Calculated properties

Task: estimate the DFT (r2SCAN) result for tetragonal Ta₅Mn₄Ni in P4/mmm, #123 (biaxial ε_∥ = +3%, (001) plane).
Answer: volume 15 Å³ per atom

Q: What does hybrid DFT (HSE06) give for orthorhombic antiperovskite Ca₃SiO in Pnma, #62 (at 1.5 GPa)?
A: The volume is 20 Å³ per atom.
In the lab, Ca3SiO (Pnma) at ambient pressure shows a volume of 20.98 Å³/atom (diffraction).

Task: estimate the DFT (PBEsol) result for LiScSn2O6 in R3.
Answer: bulk modulus 142 GPa

Q: What does DFT (r2SCAN) give for Mg2SnSiAs4 in I-4 (+2% biaxial strain in the (100) plane)?
A: The hole mass (harmonic mean over directions) is 0.252 m_e, the median energy of the optical transitions is 4.077 eV, the energy relative to the unstrained cell is 5.004 meV/atom and the mean in-plane stress, positive in tension is 1.557 GPa.